DFT results

compound; symmetry; system; functional; remark; result; observed
Pd3Si2; R-3m, No. 166; under biaxial strain of +2.4% in the (0001) plane; r²SCAN; -; "unit-cell parameter a 2.958 Å; lattice parameter c 29.14 Å; crystal density 8.471 g/cm³; average nearest-neighbor distance 2.466 Å; smallest first-neighbour distance of palladium 2.436 Å; largest Pd–ligand distance in the first coordination shell 2.958 Å"; -
Sr2ZrO3F2; P4/nmm; -; r²SCAN; -; m_e* 0.55 mₑ; -
AlCuPt2; P4/mmm, No. 123; -; r²SCAN; -; enthalpy of formation -0.75 eV per atom; -
MoSnS4; Amm2, No. 38; -; LDA; doubtful: it includes the strain energy of another functional's geometry; enthalpy of formation -0.47 eV per atom; -
ordered HgSe0.4Te0.6; R3m, No. 160; uniaxial [1-100] strain of +1.5%, laterally clamped; Stillinger-Weber (force field); without LO-TO splitting; highest phonon wavenumber at q = 0 (without LO–TO splitting) 203 1/cm; -
CsWBr6; R-3m; +3% biaxial strain in the (0001) plane; r²SCAN; -; V/N 36.7 Å^3/atom; -
ZnSe; Fm-3m, No. 225; -; r²SCAN; -; V/N 18.8 Å^3/atom; ZnSe (F-43m): volume = 22.76 Å³/atom (diffraction)
ordered Cd0.6Zn0.4Se0.4Te0.6; Imm2, No. 44; -; Stillinger-Weber (force field); -; bulk modulus 50 GPa; -
LaCaSi2; Cmcm, No. 63; -; HSE; -; mean density of states in a window of roughly ±0.2 eV centred on E_F 0.400 states/eV per atom; -
ScNa2SbS4; P2/m, No. 10; -; r²SCAN; -; "softest optical mode frequency at q = 0 (negative if unstable) 60.41 1/cm; average high-frequency dielectric constant 7.122; directionally averaged long-wavelength refractive index 2.669"; -
IrNb; Cmcm, No. 63; -; LDA; doubtful: it includes the strain energy of another functional's geometry; enthalpy of formation -0.48 eV per atom; -
CsAlSe3; Cc; -; BEEF-vdW; -; V/N 36.1 Å^3/atom; -
CaSr5O6; C2/m, No. 12; -; GGA-PBEsol; doubtful; m_e* 0.51 mₑ; -
Sr2InSi; Amm2; -; HSE; -; "polycrystalline transverse sound velocity 2.614 km/s; elastic Debye temperature θ_D 270.0 K"; -
Sr2TeI2; P-3m1, No. 164; under biaxial strain of -1% in the (0001) plane; r2SCAN+rVV10; -; V/N 41.8 Å^3/atom; -
SiSbTe3; R-3; -; r2SCAN+D3(BJ); -; hole conductivity effective mass (directional harmonic mean) 0.687 mₑ; -